Simulation summary

Q: What does PBE+U give for the platinum vanadium oxide PtVO4 in I41md?
A: The formation energy is -1.67 eV atom⁻¹.

Q: What does r2SCAN meta-GGA give for mercury tungstate in I41/amd?
A: The ρ is 8.24 g cm⁻³, the energy relative to competing phases is 131 meV atom⁻¹ and the cohesive energy (E_coh) is 4.86 eV atom⁻¹.
In experiments on HgWO4 (monoclinic, C2/c), the density is 9.212 g/cm³.

Task: estimate the HSE06 hybrid DFT result for SrBCCl in Cmce.
Answer: calculated direct gap Eg^dir 1.58 eV

Task: estimate the DFT (PBE) result for the yttrium tantalum carbide Y2Ta3C5 in R-3m.
Answer: V/N 12.8 Å^3/atom

Task: estimate the r2SCAN meta-GGA result for Ba2Mn3Sb2Te2 in P-4m2.
Answer: largest local moment 4.41 μB, saturation magnetisation μ_0M_s 0.21 T and energetic preference for ferromagnetism over the lowest-lying alternative ordering -222 meV per magnetic atom

Q: What does r2SCAN meta-GGA give for the magnesium aluminum silicide MgAlSi in Pnma?
A: The modulus of rigidity is 36 GPa and the Young modulus is 93 GPa.

Q: What does r2SCAN+U give for the lutetium vanadium fluoride LuVF6 in Imma?
A: The formation energy is -3.74 eV atom⁻¹.

Q: What does r2SCAN+rVV10 give for the lithium vanadium oxide Li5V3O8 in F222?
A: The net spin moment is 0.12 μB per atom.

Q: What does r2SCAN+rVV10 give for Al3AsO6 in R3?
A: The V/N is 10.4 Å^3/atom.

Task: estimate the r2SCAN+D4 result for Zr3O4SeS in P4mm.
Answer: calculated VBM–CBM gap 1.49 eV

Task: estimate the r2SCAN meta-GGA result for the Ti-Fe-Al compound Ti2Fe3Al in P63/mmc.
Answer: calculated VBM–CBM gap 0.00 eV

Task: estimate the PBE0 result for vaterite calcium carbonate (Ama2 model).
Answer: net spin moment 0.00 μB per atom

Task: estimate the r2SCAN meta-GGA result for the potassium copper carbide K3CuC4 in Ibam.
Answer: formation energy 0.18 eV atom⁻¹

Task: estimate the r2SCAN+U+rVV10 result for Mn2Ge5O12 in P-1.
Answer: formation energy -1.91 eV atom⁻¹

Q: What does HSE06 hybrid DFT give for the lanthanum zinc nitride LaZn3N3 in P63/m?
A: The formation energy is -0.41 eV atom⁻¹.

Task: estimate the r2SCAN meta-GGA result for the cadmium gold scandium telluride Cd2AuScTe4 in R3m.
Answer: ρ 5.85 g cm⁻³ and cohesive energy (E_coh) 3.02 eV atom⁻¹

Task: estimate the r2SCAN+U result for NaCrZrF7 in Cmcm.
Answer: formation energy -3.39 eV atom⁻¹

Task: estimate the r2SCAN meta-GGA result for ordered Cs0.5Rb0.5NbO3 in C2/m.
Answer: net spin moment 0.00 μB per atom

Q: What does r2SCAN+rVV10 give for rubidium tetrachlorocuprate in P21/c?
A: The V/N is 29.3 Å^3/atom.
Experimentally, Rb2CuCl4 (Cmce) has a volume of 28.70 Å³/atom (diffraction).

Q: What does HSE06 hybrid DFT give for ordered Ba0.5Sr0.5HfTe3 in Pmn21?
A: The calculated VBM–CBM gap is 0.95 eV.

Task: estimate the r2SCAN fit to orders, Monte Carlo result for the potassium mercury palladium fluoride K2HgPdF6 in P21/c (transition: Néel).
Answer: antiferromagnetic ordering temperature T_N by total-energy mapping 39 K

Task: estimate the r2SCAN+rVV10 result for CsAlTe2 in I4/mcm.
Answer: V/N 36.5 Å^3/atom

Task: estimate the DFT (PBE) result for PbSiO3 in Pnma.
Answer: V/N 16.4 Å^3/atom
In the lab, PbSiO3 (P2/c) shows a volume of 14.93 Å³/atom (diffraction).

Q: What does vdW-DF-cx give for thallium tantalum selenide in I-43m?
A: The net spin moment is 0.00 μB per atom.

Q: What does DFT (PBE) give for Cr5F14 in P4/m?
A: The net spin moment is 0.00 μB per atom.

Q: What does r2SCAN+rVV10 give for CsHgClF2 in P4/mmm?
A: The formation energy is -1.93 eV atom⁻¹.

Task: estimate the r2SCAN+U result for cubic perovskite TlNiF3 in Pm-3m.
Answer: V/N 13.7 Å^3/atom

Q: What does HSE06 hybrid DFT give for Ba2ZrSnO6 in P4/mmm?
A: The calculated VBM–CBM gap is 3.94 eV.
Measurements on BaZr0.5Sn0.5O3 (alloy, Pm-3m) find a band gap of 4.2 eV (UV-vis diffuse reflectance at room temperature).

Q: What does r2SCAN meta-GGA give for the lithium hafnium nitride LiHf2N3 in Cmcm?
A: The formation energy is -1.66 eV atom⁻¹.

Task: estimate the r2SCAN+U result for the cobalt manganese oxide Co2Mn3O8 in P63mc.
Answer: formation energy -1.71 eV atom⁻¹

Q: What does r2SCAN meta-GGA give for the titanium indium carbide Ti5InC4 in R3m?
A: The net spin moment is 0.00 μB per atom.

Task: estimate the r2SCAN+U result for SrFe2O4 in Cmmm.
Answer: formation energy -2.04 eV atom⁻¹